Crystal & Space group & Case & Theory & Result & measured \\
\hline
TaMo$_3$ & P4/mmm, #123 & - & r²SCAN & lattice parameter a 3.186 Å; cell parameter along the c axis 6.388 Å; calculated density 12.01 g cm⁻³; average nearest-neighbor distance 2.750 Å & - \\
Mn$_2$NiPt$_9$ & P$\bar{3}$m1, #164 & - & GGA-PBEsol & lattice parameter a 5.453 Å; cell parameter along the c axis 6.686 Å; calculated density 18.56 g cm⁻³; average nearest-neighbor distance 2.717 Å & - \\
MgAg2Al2 & C2/m & +3.6% biaxial strain in the (001) plane & r²SCAN & lattice parameter a 13.74 Å; b-axis lattice constant 4.615 Å; cell parameter along the c axis 2.981 Å; calculated density 5.443 g cm⁻³; average nearest-neighbor distance 2.770 Å; shortest Ag nearest-neighbour distance 2.729 Å & - \\
MgHfPd2 & Fm-3m & - & r²SCAN & lattice parameter a 6.467 Å; calculated density 10.21 g cm⁻³; average nearest-neighbor distance 2.800 Å & - \\
NiCu5 & C2/m & - & r²SCAN & lattice parameter a 4.333 Å; b-axis lattice constant 7.581 Å; cell parameter along the c axis 4.327 Å; calculated density 9.284 g cm⁻³; average nearest-neighbor distance 2.502 Å; mean separation ⟨d⟩ between nickel and its 12 closest neighbors 2.511 Å & - \\
Fe2CuAl3 & P4/mmm & +0.75% uniaxial strain along [110] & GGA-PBEsol & lattice parameter a 2.910 Å; cell parameter along the c axis 8.444 Å; calculated density 5.949 g cm⁻³; average nearest-neighbor distance 2.451 Å; shortest Al nearest-neighbour distance 2.414 Å; maximum distance from Al to its first-shell neighbors 3.058 Å & - \\
2H-zinc monoselenide & - & at p = 1 GPa & GGA-PBEsol & lattice parameter a 3.960 Å; cell parameter along the c axis 6.510 Å; calculated density 5.424 g cm⁻³; average nearest-neighbor distance 2.429 Å; shortest Zn nearest-neighbour distance 2.429 Å; maximum distance from Zn to its first-shell neighbors 2.433 Å & ZnSe (wurtzite, P63mc) at ambient pressure: a = 3.98, c = 6.53 Å, density 5.26 g/cm³ (300 K) \\
B$_4$PAsSb$_2$ & Pmm2, #25 & at p = 6 GPa & r²SCAN & lattice parameter a 3.450 Å; b-axis lattice constant 3.453 Å; cell parameter along the c axis 9.827 Å; calculated density 5.570 g cm⁻³; average nearest-neighbor distance 2.092 Å; shortest P nearest-neighbour distance 2.013 Å & - \\
MgNi$_2$As$_2$ & Fmmm, #69 & - & GGA-PBEsol & lattice parameter a 5.712 Å; b-axis lattice constant 5.660 Å; cell parameter along the c axis 9.446 Å; calculated density 6.341 g cm⁻³; average nearest-neighbor distance 2.467 Å; mean separation ⟨d⟩ between arsenic and its 5 closest neighbors 2.337 Å & - \\
AgCu$_2$AuSn$_2$ & I4mm, #107 & - & r²SCAN & lattice parameter a 4.158 Å; cell parameter along the c axis 12.63 Å; calculated density 10.18 g cm⁻³; average nearest-neighbor distance 2.694 Å; shortest Ag nearest-neighbour distance 2.650 Å & - \\
Ir3NiSi2 & P-4m2 & - & r²SCAN & lattice parameter a 3.914 Å; cell parameter along the c axis 5.549 Å; calculated density 13.51 g cm⁻³; average nearest-neighbor distance 2.397 Å; mean separation ⟨d⟩ between iridium and its 4 closest neighbors 2.401 Å & - \\
Br2ICl & C2/m & -3% biaxial strain in the (001) plane & HSE06+D3 & lattice parameter a 16.60 Å; b-axis lattice constant 6.942 Å; cell parameter along the c axis 5.210 Å; calculated density 3.726 g cm⁻³; average nearest-neighbor distance 2.499 Å; shortest Br nearest-neighbour distance 2.375 Å & - \\
Heusler Co$_2$MnGa & - & - & r²SCAN & lattice parameter a 5.677 Å; calculated density 8.807 g cm⁻³; average nearest-neighbor distance 2.458 Å; shortest Ga nearest-neighbour distance 2.458 Å; maximum distance from Ga to its first-shell neighbors 2.458 Å & a = 5.77 Å (L21 full Heusler, 300 K, powder XRD) \\
RbHgBiBr$_6$ & P312, #149 & - & r²SCAN & lattice parameter a 7.377 Å; cell parameter along the c axis 7.501 Å; calculated density 4.577 g cm⁻³; average nearest-neighbor distance 2.908 Å; mean separation ⟨d⟩ between bromine and its 2 closest neighbors 2.857 Å & - \\
SnTiO$_3$ & P2$_1$/m, #11 & biaxial ε$_∥$ = -2.4%, (010) plane & r2SCAN+rVV10 & lattice parameter a 6.003 Å; b-axis lattice constant 3.701 Å; cell parameter along the c axis 6.539 Å; calculated density 5.266 g cm⁻³; average nearest-neighbor distance 1.886 Å; shortest Sn nearest-neighbour distance 2.097 Å & - \\
YScAlN$_3$ & P3m1, #156 & ε_[1$\bar{1}$00] = -0.8%, uniaxial & r²SCAN & lattice parameter a 3.177 Å; cell parameter along the c axis 7.767 Å; calculated density 4.933 g cm⁻³; average nearest-neighbor distance 2.202 Å; shortest Al nearest-neighbour distance 2.123 Å; maximum distance from Al to its first-shell neighbors 2.171 Å & - \\